Task: estimate the r2SCAN result for cubic Ag3 Br4 Cs1 in Pm-3m, cubic (remark: doubtful: the cell and its end members may not have kept one structure).
Answer: ΔH_mix relative to AgBr (Fm-3m) and CsBr (Fm-3m) 264.0 meV/atom

Q: What does PBEsol give for TiIrCoAl in F-43m (at 4 GPa)?
A: The lowest q = 0 optical phonon frequency ν_opt (minus sign if imaginary) is 194.0 cm⁻¹.

Q: What does HSE06 give for tetragonal Hf3 Mo1 N4 in I4/mmm, tetragonal?
A: The formation energy per atom is -1.37 eV atom⁻¹.

Task: estimate the PET-OMat-S (machine-learned potential) result for cubic Ge1 Pt1 Zr1 in F-43m, cubic (remark: without LO-TO splitting).
Answer: highest-frequency Γ mode without LO–TO splitting 200 cm⁻¹

In experiments on Ba3SnO (Pm-3m), the volume is 32.34 Å³/atom (diffraction).
Q: What does r²SCAN+SOC give for antiperovskite Ba3SnO in Pm-3m, cubic?
A: The cell volume per atom is 32.7 Å3/atom.

Task: estimate the PET-MAD-S 1.6 (machine-learned potential) result for monoclinic Al4 S7 Sr1 in C2/c, monoclinic (+1% uniaxial strain along [010]).
Answer: cell volume per atom 24.5 Å3/atom

Task: estimate the PET-OMAD-S (machine-learned potential) result for LaPtPdAu in Pmmm (remark: without LO-TO splitting).
Answer: highest-frequency Γ mode without LO–TO splitting 135 cm⁻¹

Task: estimate the MACE-MPA-0 (machine-learned potential) result for cubic Al1 Pt4 Ta1 in F-43m, cubic.
Answer: lowest q = 0 optical phonon frequency ν_opt (minus sign if imaginary) -90.91 cm⁻¹

Q: What does HSEsol give for cubic BaNbO3 (at 5 GPa)?
A: The computed bandgap energy is 0.00 eV.

Q: What does r2SCAN give for orthorhombic Cs1 Ni2 O4 Rb3 in Amm2, orthorhombic (remark: without LO-TO splitting)?
A: The highest-frequency Γ mode without LO–TO splitting is 849 cm⁻¹.

Q: What does r2SCAN give for CaPd2Sn in P4/mmm?
A: The cell volume per atom is 19.1 Å3/atom.

Task: estimate the PBEsol result for Cr3N2 in R-3m.
Answer: lowest q = 0 optical phonon frequency ν_opt (minus sign if imaginary) 176.5 cm⁻¹

Q: What does PBEsol give for monoclinic Co3 Mn1 Ni1 in Cm, monoclinic (remark: doubtful)?
A: The shear sound speed (polycrystalline) is 3.669 km s⁻¹ and the θD from elastic constants is 558.4 K.

Experimentally, Mg2 N3 P1 (Cmc21) has a band gap of 5.3 eV (powder, N K-edge X-ray emission and absorption spectroscopy).
Task: estimate the HSE06 result for orthorhombic Mg2 N3 P1 in Cmc21, orthorhombic.
Answer: computed bandgap energy 5.13 eV

Q: What does PET-MAD-S 1.6 (machine-learned potential) give for cristobalite-type BAsO4 in I-4 (+2.4% biaxial strain in the (110) plane)?
A: The elastic strain energy is 5.510 meV/atom and the mean in-plane normal stress in the tension-positive convention is 3.133 GPa.

Task: estimate the PET-OMat-S (machine-learned potential) result for monoclinic Ga1 Si2 Zr2 in C2/c, monoclinic.
Answer: Hill-averaged shear modulus GH 48.17 GPa, E_Hill 127.2 GPa, Hill-averaged Poisson ratio 0.320, longitudinal sound velocity vl (polycrystalline) 5.535 km s⁻¹, shear sound speed (polycrystalline) 2.848 km s⁻¹ and θD from elastic constants 367.6 K

Task: estimate the r²SCAN+rVV10 result for Hf3Se4Te2 in P-3m1.
Answer: mass per unit volume 7.546 g/cc, nearest-neighbor distance averaged over all atoms 2.716 Å, a 3.821 Å, lattice parameter c 19.26 Å and mean distance d_avg of the 6 nearest atoms from the Hf site 2.740 Å

Q: What does PET-OMat-S (machine-learned potential) give for trigonal Al1 Ge1 P1 in P3m1, trigonal (remark: without LO-TO splitting)?
A: The highest-frequency Γ mode without LO–TO splitting is 425 cm⁻¹.

Q: What does r2SCAN give for CsHO in Cmc21 (+3% biaxial strain in the (001) plane)?
A: The static relative permittivity is 12.7.

Q: What does PBEsol give for orthorhombic Au1 Ca2 in Cmce, orthorhombic (+0.5% uniaxial strain along [100])?
A: The N(E) within ~0.2 eV of EF is 0.788 states/eV per atom, the elastic strain energy is -0.022 meV/atom and the stress along the uniaxial loading direction (positive for tension) is 0.086 GPa.

Task: estimate the Stillinger-Weber (force field) result for trigonal Se1 Te1 Zn2 in P3m1, trigonal.
Answer: elastic tensor component C44 28.31 GPa, Hill-averaged Poisson ratio 0.316, longitudinal sound velocity vl (polycrystalline) 4.723 km s⁻¹, shear sound speed (polycrystalline) 2.449 km s⁻¹ and θD from elastic constants 276.7 K

Q: What does HSE06+D3(BJ) give for monoclinic As1 Bi1 Se1 in C2/m, monoclinic (at 0.5 GPa)?
A: The computed bandgap energy is 0.00 eV.

Q: What does LDA give for trigonal Hf1 Mo1 N4 Ti2 in P3m1, trigonal?
A: The cell volume per atom is 9.7 Å3/atom.

Q: What does r2SCAN give for rhombohedral In1 N1 Y2 in R-3m, rhombohedral?
A: The cell volume per atom is 21.1 Å3/atom.

Task: estimate the TASK result for tetragonal Al2 Cu1 Se4 in I-42m, tetragonal.
Answer: N(E) within ~0.2 eV of EF 0.604 states/eV per atom

Task: estimate the RPA@r²SCAN result for hexagonal Co1 Ir1 V1 in P63/mmc, hexagonal.
Answer: formation energy per atom -0.36 eV atom⁻¹

Q: What does PBEsol give for orthorhombic Al1 Au1 Ca1 Mg1 in Cmc21, orthorhombic (remark: without LO-TO splitting)?
A: The highest-frequency Γ mode without LO–TO splitting is 284 cm⁻¹.

Task: estimate the PBEsol result for monoclinic Ag1 As4 Ba1 Li3 Sr3 in Cm, monoclinic.
Answer: cell volume per atom 24.0 Å3/atom

Task: estimate the r2SCAN result for tetragonal B3 C1 Hf4 in P4/mmm, tetragonal.
Answer: cell volume per atom 13.6 Å3/atom

Task: estimate the r2SCAN result for trigonal O8 Pb1 S2 Sr1 in P-3m1, trigonal (on the lattice of SrCaS2O8).
Answer: lowest q = 0 optical phonon frequency ν_opt (minus sign if imaginary) -77.37 cm⁻¹

Q: What does HISS give for trigonal Sc4 Se7 Sn1 in P-3m1, trigonal?
A: The computed lowest direct bandgap is 2.150 eV.

Task: estimate the MVS result for trigonal Pt2 S4 Se2 Sn1 in P3m1, trigonal.
Answer: hole conductivity effective mass (directional harmonic mean) 1.330 mₑ